Computed values

According to r²SCAN+rVV10, InAlSe3 (No. 160) has a computed bandgap of 1.5 eV.
According to r²SCAN+rVV10, Zn3AsBr3 (No. 6) has a computed bandgap of 1.6 eV.
According to HSE06, Pb3Pt7Se12 (No. 8) has a computed bandgap of 1.1 eV.
According to r2SCAN, V4AuAlC2 (No. 187) has a computed bandgap of 0.0 eV.
According to HSE06, Li2BeZnAs2 (No. 115) has a computed bandgap of 1.6 eV.
At the evGW0 level, LiBaPO4 (No. 159) shows a computed bandgap of 8.0 eV.
At the GW (G0W0@r²SCAN) level, KGeClF2 (No. 11) (start: r²SCAN) shows a computed bandgap of 6.2 eV.
At the optB86b-vdW level, TaNbS (No. 129) shows a computed bandgap of 0.0 eV.
At the HSE06 level, ZnBe4S5 (No. 5) shows a computed bandgap of 4.1 eV.
At the HSE06 level, LiHgO (C2/m) shows a computed bandgap of 2.1 eV.
At the HSE06 level, K2MgRuH6 (No. 225) shows a computed bandgap of 2.1 eV.
At the HSE06 level, CaPb3Br8 (No. 166) shows a computed bandgap of 3.4 eV.
According to HSE06+D3, WS2 (R3m) has a computed bandgap of 1.3 eV. Measurements on WS2 (R3m) find an optical gap of 2.07 eV (3R).
At the HSE06 level, CuGe2P3 (No. 9) shows a computed bandgap of 0.7 eV. When CuGe2P3 (phase not stated) is measured, the band gap is 0.9 eV (298 K).
At the DD-r²SCANH with spin-orbit coupling level, RbInSi2S6 (No. 140) shows a computed bandgap of 5.1 eV.
According to HSE06, Na3Dy2(BO3)3 (No. 5) (remark: 4f levels left out) has a computed bandgap of 5.8 eV.
According to GW (G0W0@r²SCAN), CaGeS2 (P21/m) (start: r²SCAN) has a computed bandgap of 2.0 eV.
At the rev-vdW-DF2 level, HgTaS2 (No. 39) shows a computed bandgap of 0.0 eV.
According to r2SCAN, CsRbAu (No. 12) has a computed bandgap of 0.0 eV.
According to HSE06, NaN3 (No. 194) has a computed bandgap of 5.3 eV.
At the DD-r²SCANH with spin-orbit coupling level, LaGeTaO6 (No. 149) shows a computed bandgap of 6.2 eV.
According to HSE06+D3, CuI (No. 12) has a computed bandgap of 2.8 eV. As measured, CuI (F-43m) has a band gap of 3.1 eV (approximate value).
At the r2SCAN level, rock-salt YN (Fm-3m) shows a computed bandgap of 0.6 eV. Measurements on it find a band gap of 1.5 eV.
At the r2SCAN level, Sr3RhSi (No. 38) shows a computed bandgap of 0.0 eV.
At the HSE06 level, RbClO4 (No. 216) shows a computed bandgap of 7.1 eV.
At the HSE06 level, Be4P2Te (No. 119) shows a computed bandgap of 1.4 eV.
At the HSE06 level, CaAl2Sb2 (No. 166) shows a computed bandgap of 0.3 eV.
According to HSE06, Si2ClF3 (No. 8) has a computed bandgap of 3.0 eV.
According to HSE06, CaHCl (No. 194) has a computed bandgap of 4.9 eV.
At the HSE06 level, TlYSe2 (R-3m) shows a computed bandgap of 1.8 eV.
At the HSE06 level, cubic K2SiF6 (Fm-3m) shows a computed bandgap of 9.9 eV. When it is measured, the optical gap is 9.6 eV (powder, 7.3 K, exciton peak in synchrotron VUV luminescence excitation spectrum).
According to r²SCAN+rVV10, Ba2Bi2Sb (Immm) has a computed bandgap of 0.0 eV.